First-principles data

Mo2NbCN2 in P-6m2, No. 187 | PBEsol (remark: without LO-TO splitting) | highest Γ-point phonon frequency 684 cm-1
CuZr in P4/nmm, No. 129 | PBE | N(E) within ~0.2 eV of E_F 0.587 states/eV per atom | average electron speed at the Fermi level 4.955 10⁵ m/s
TiTaCu2 in P-6m2 | r²SCAN | unit cell dimension a 2.743 Å | c-axis lattice parameter 9.077 Å | calculated density 9.992 g/cc | mean distance to the closest neighbouring atom 2.743 Å
InKS2 in R-3m, No. 166 | PBE | calculated electronic band gap 1.8 eV
SnTiY in P4/nmm, No. 129 | PET-OMat-S (machine-learned potential) | formation enthalpy -0.5 eV per atom
hcp elemental cadmium, sheared by +3% between the [0001] and [11-20] axes | PBEsol+SOC | N(E) within ~0.2 eV of E_F 0.233 states/eV per atom | average electron speed at the Fermi level 12.91 10⁵ m/s
alpha-potassium acid fluoride | PET-OMAD-S (machine-learned potential) | Hill shear modulus 13.82 GPa | polycrystalline Young's modulus (Hill) 35.58 GPa | elastic tensor component C11 50.54 GPa | elastic tensor component C12 25.59 GPa | elastic tensor component C13 13.51 GPa | elastic tensor component C33 46.80 GPa
CdZn2Se2Te in P3m1 | mBJ | calculated electronic band gap 1.9 eV
Ni2LaGe2 in I4/mmm, No. 139 | PBEsol | softest optical mode frequency at q = 0 (negative if unstable) 25.19 cm-1
hcp lutecium | PET-OMAD-S (machine-learned potential) (remark: without LO-TO splitting) | highest Γ-point phonon frequency 112 cm-1
chalcopyrite AlGaAs2 | LDA | volume 22 A^3/atom
β-sodium azide | GW (G0W0@PBE) | calculated smallest valence-to-conduction band gap at the same k-point 7.753 eV
KScTe2 in R-3m | LAK | elastic tensor component C13 18.64 GPa | elastic tensor component C33 55.23 GPa | elastic tensor component C44 23.08 GPa | Poisson's ratio ν_H in the Hill approximation 0.230 | polycrystalline longitudinal sound velocity 3.852 km/s | shear sound speed (polycrystalline) 2.281 km/s
B2 AuZn in Pm-3m, No. 221 | PBEsol (remark: without LO-TO splitting) | highest Γ-point phonon frequency 144 cm-1
platinum in Fm-3m, No. 225 | PBEsol | volume 15 A^3/atom; vs experimental value: volume 15.09 Å³/atom (diffraction)
NaHg2 in Fd-3m | LDA | volume 24 A^3/atom; vs experimental value: NaHg2 (P6/mmm): volume 23.58 Å³/atom (diffraction)
VTaC2 in R3m, No. 160 | PET-OMat-S (machine-learned potential) (remark: without LO-TO splitting) | highest Γ-point phonon frequency 630 cm-1
fcc calcium metal in Fm-3m, No. 225, -4.5% (001) biaxial strain, out-of-plane dimension fixed | r²SCAN | calculated electronic band gap 0.0 eV; vs experimental value: unstrained Ca (fcc, Fm-3m): band gap 0 eV (a metal, no gap)
HfNbAl6 in Cmmm | PBEsol | N(E) within ~0.4 eV of E_F 0.273 states/eV per atom | mixing energy relative to HfAl3 and NbAl3 in the I4/mmm structure 8.486 meV per atom
Al3BAs4 in P-43m, No. 215 | PBEsol | polycrystalline longitudinal sound velocity 6.090 km/s | shear sound speed (polycrystalline) 3.491 km/s | Debye temperature derived from elastic moduli 422.5 K
rutile germanium(IV) oxide, (100) plane strained biaxially by +3% | rigid-ion Morse (force field) | volume 10 A^3/atom; vs experimental value: unstrained GeO2 (P42/mnm): volume 9.26 Å³/atom (diffraction)
AuHf2 in I4/mmm, No. 139 | PBEsol | in-plane ρλ product 18.86 10⁻¹⁶ Ω m² | ρλ along the c-axis 21.75 10⁻¹⁶ Ω m²
NiAs-type MgSe in P63/mmc | PBE | calculated electronic band gap 2.3 eV; vs experimental value: MgSe (zinc blende, F-43m): band gap 4.05 eV (300 K)
purple plague (AuAl2) in Fm-3m, +0.8% biaxial strain in the (110) plane | EAM (force field) (remark: without LO-TO splitting) | highest Γ-point phonon frequency 223 cm-1